Relaxed structures from a DFT study of Er on Ga's site in GaP (F-43m)

They can include metastable forms and reference structures, such as a clean host or a free molecule. Learned potentials proposed many of the starting structures, and made any amorphous part.

A periodic cell (ErGa26P27, charge -2), relaxed in DD-RSH-CAM:
54
Lattice="-8.178 0 8.178 0 8.178 8.178 -8.178 8.178 0" pbc="T T T"
Ga -2.754 2.748 0.012
Ga -2.729 5.457 2.727
Ga -0.019 2.757 2.768
Ga -5.429 8.175 2.75
P -4.091 4.09 4.087
P -6.825 6.817 4.076
P -9.55 9.532 4.077
Ga -8.167 2.749 5.42
Ga -5.453 5.457 5.447
Ga -8.178 8.172 5.445
Ga -2.74 8.175 5.437
Ga -10.913 10.871 5.443
Ga -8.185 13.586 5.446
Ga -10.899 5.452 5.457
P -6.81 4.109 6.806
P -9.537 6.827 6.817
P -4.082 6.816 6.82
P -12.279 9.533 6.806
P -6.807 9.547 6.805
P -9.545 12.246 6.809
Er -8.149 0.102 8.207
Ga -5.416 2.754 8.158
Ga -8.178 5.447 8.178
Ga -10.909 8.172 8.177
Ga -5.448 8.174 8.176
Ga -8.179 10.886 8.177
Ga -10.914 13.581 8.167
Ga -5.442 13.58 8.183
P -9.548 4.108 9.548
P -12.277 6.818 9.534
P -6.818 6.828 9.538
P -9.551 9.546 9.55
P -4.078 9.536 9.545
P -6.814 12.249 9.543
P -12.275 12.282 9.537
P -9.615 14.863 9.604
P -14.825 9.75 9.713
Ga -5.458 5.45 10.898
Ga -8.179 8.174 10.909
Ga -10.908 10.913 10.909
Ga -5.449 10.875 10.907
Ga -8.176 13.583 10.908
Ga -10.902 16.314 10.896
P -9.535 6.816 12.276
P -12.261 9.542 12.271
P -6.809 9.536 12.278
P -14.994 12.286 12.262
P -9.541 12.284 12.279
P -12.268 15.005 12.266
Ga -13.624 10.912 13.625
Ga -13.638 16.314 13.632
P -9.677 9.713 14.853
P -14.922 14.863 14.926
P -12.252 12.28 14.994

A periodic cell (ErGa26P27, charge +2), relaxed in HSE06 with forces of up to 0.13 eV/Å left:
54
Lattice="-8.178 0 8.178 0 8.178 8.178 -8.178 8.178 0" pbc="T T T"
Ga -5.49 2.923 2.689
Ga -2.863 0.328 2.856
Ga -8.239 5.463 2.91
P -4.089 4.194 4.09
P -6.831 6.861 4.136
P -9.531 9.65 4.186
Ga -5.316 0.328 5.32
Ga -2.686 2.928 5.49
Ga -10.852 5.408 5.507
Ga -5.484 5.476 5.485
Ga -8.191 8.212 5.497
P -6.824 4.064 6.823
P -9.528 6.815 6.828
P -4.136 6.864 6.828
P -6.832 9.607 6.831
P -12.166 9.654 6.829
P -9.471 12.494 6.885
Ga -13.445 5.464 8.12
Ga -8.179 5.428 8.177
Ga -2.911 5.468 8.24
Ga -10.857 8.212 8.166
Ga -5.501 8.212 8.188
Ga -13.718 10.818 8.182
Ga -8.18 10.987 8.176
Er -8.172 15.432 8.183
P -15.086 9.358 9.445
P -9.532 4.064 9.533
P -6.829 6.815 9.527
P -12.217 6.861 9.528
P -9.524 9.607 9.525
P -4.188 9.653 9.524
P -12.345 12.164 9.548
P -6.882 12.487 9.473
P -10.02 14.859 10.023
Ga -5.504 5.412 10.849
Ga -16.351 10.815 10.814
Ga -10.869 5.476 10.874
Ga -13.642 8.192 10.89
Ga -8.167 8.213 10.857
Ga -10.92 10.889 10.923
P -9.525 6.864 12.222
P -6.828 9.65 12.172
P -14.986 12.165 12.186
P -12.266 9.506 12.267
P -9.544 12.165 12.348
P -12.266 14.888 12.269
Ga -8.113 5.467 13.444
Ga -10.889 8.195 13.646
Ga -13.613 10.888 13.612
Ga -8.185 10.812 13.723
P -14.51 14.859 14.513
P -12.189 12.164 14.99
P -9.44 9.349 15.097
Ga -10.812 10.814 16.35
